Simulation summary

Crystal & Symmetry & System & Theory & Cell volume per atom [Å^3/atom] & experiment \\
\hline
hexagonal BaLiAs & P$\bar{6}$m2, hexagonal & - & SCAN & 27.3 & - \\
tetragonal TaZrSi & P4/nmm, tetragonal & - & DFT (PBEsol) & 17.8 & - \\
trigonal LuBaO$_{6}$Br & P312, trigonal & 3 GPa & DFT (PBEsol) & 14.9 & - \\
monoclinic strontium peroxide (SrO$_{2}$) & C2/c, monoclinic & - & BEEF-vdW & 15.9 & SrO2 (I4/mmm): volume = 13.76 Å³/atom (diffraction) \\
Be4SO3 & Amm2 & -2% biaxial strain in the (001) plane & r2SCAN meta-GGA & 8.6 & - \\
tetragonal silver zinc tin sulfide (Ag$_{2}$ZnSnS$_{4}$) & I$\bar{4}$2m, tetragonal & ε$_{biax}$ = +0.5% in the (110) plane & r2SCAN meta-GGA & 23.0 & - \\
orthorhombic Li$_{2}$SiS$_{3}$ & Cmc2$_{1}$, orthorhombic & - & DFT (PBEsol) & 19.2 & - \\
CsAgC2 & P42/mmc & - & DFT (PBEsol) & 29.4 & - \\
In2Al2NP3 & P3m1 & - & r2SCAN meta-GGA & 20.5 & - \\
monoclinic ordered InP$_{0.6}$As$_{0.4}$ & C2, monoclinic & - & PET-OMAD-S (machine-learned potential) & 26.5 & - \\
MoPt4 & I4/m & +0.5% biaxial strain in the (001) plane & PET-OMat-S (machine-learned potential) & 15.5 & - \\
rhombohedral molybdenum dioxide (MoO$_{2}$) & R3m, rhombohedral & - & DFT-LDA & 10.7 & MoO2 (P21/c): volume = 10.83 Å³/atom (diffraction) \\